r2SCAN meta-GGA run on AlGa2N3 in Immm, ε_[001] = -0.5%, uniaxial finished: volume = 9 Å³/atom
r2SCAN meta-GGA run on alpha-Sn in Fd-3m finished: volume = 35 Å³/atom; vs experimental value: volume = 34.19 Å³/atom (diffraction)
rev-vdW-DF2 run on AlCl2NbSb2 in P2/m finished: volume = 25 Å³/atom
DFT (PBE) run on La2FeTiO6 in P4/mmm (remark: doubtful: the cells may be in different spin or electronic states, so their differences needn't come from the stated change) finished: volume = 12 Å³/atom
PET-OMat-S (machine-learned potential) run on HfNbO8V2 in C2/m, -1.2% (100) biaxial strain finished: volume = 11 Å³/atom
DFT (PBE) run on Ti2RuIrO8 in Cmm2, -2% uniaxial strain along [010] finished: volume = 11 Å³/atom
DFT-LDA run on CsF3Tl in Fm-3m finished: volume = 20 Å³/atom
SevenNet-0 (machine-learned potential) run on V2Se5 in I4/mmm finished: volume = 37 Å³/atom
SevenNet-0+D3(BJ) (machine-learned potential) run on BiNaO2 in R-3m, +1.5% (10-10) biaxial strain finished: volume = 15 Å³/atom; vs experimental value: unstrained BiNaO2 (C2/c): volume = 15.60 Å³/atom (diffraction)
DFT (PBE) run on SiSn in Fm-3m finished: volume = 23 Å³/atom
DFT-LDA run on BC8 Ge, at p = 2.5 GPa finished: volume = 19 Å³/atom; vs experimental value: Ge (Fd-3m) at ambient pressure: volume = 22.64 Å³/atom (298 K, diffraction)
GFN1-xTB (tight binding) run on 413 MAX phase AlN3Ti4, ε_[11-20] = -1.2%, uniaxial finished: volume = 10 Å³/atom; vs experimental value: unstrained AlN3Ti4 (P63/mmc): volume = 11.33 Å³/atom (diffraction)
DFT (PBE) run on C2Li3NaO6 in C2/m, at p = 8 GPa finished: volume = 9 Å³/atom
RPBE run on O2PbSTi in P4/mmm finished: volume = 16 Å³/atom
DFT (PBEsol) run on N5Nb4Ta in P-6m2, -1.2% (11-20) biaxial strain finished: volume = 10 Å³/atom
DFT (PBEsol) run on NNb in Fm-3m finished: volume = 10 Å³/atom; vs experimental value: volume = 10.47 Å³/atom (diffraction)
PBE+D3(BJ) run on HfPtTe4 in P2/m finished: volume = 27 Å³/atom
AM05 run on InN in P-6m2 finished: volume = 13 Å³/atom; vs experimental value: InN (P63mc): volume = 15.39 Å³/atom (diffraction)
MACE-MPA-0 (machine-learned potential) run on InN2Sc in R-3m finished: volume = 12 Å³/atom
GFN1-xTB (tight binding) run on NiSi2 in Fm-3m, -1.6% biaxial strain in the (110) plane finished: volume = 15 Å³/atom; vs experimental value: unstrained NiSi2 (Fm-3m): volume = 13.17 Å³/atom (diffraction)
DFT (PBEsol) run on O6Pb2SnTi in Amm2 finished: volume = 13 Å³/atom
DFT (PBEsol) run on Ba2O9PbZr3 in P4/mmm, at p = 2.5 GPa finished: volume = 14 Å³/atom
DFT (PBE) run on AlAuO2 in P3m1 (remark: doubtful: it relaxed to a cell whose proportions differ from the given one's by over 8%) finished: volume = 14 Å³/atom
DFT (PBEsol) run on V2O5 in P-1 finished: volume = 13 Å³/atom; vs experimental value: V2O5 (Pmmn): volume = 12.80 Å³/atom (292 K, diffraction)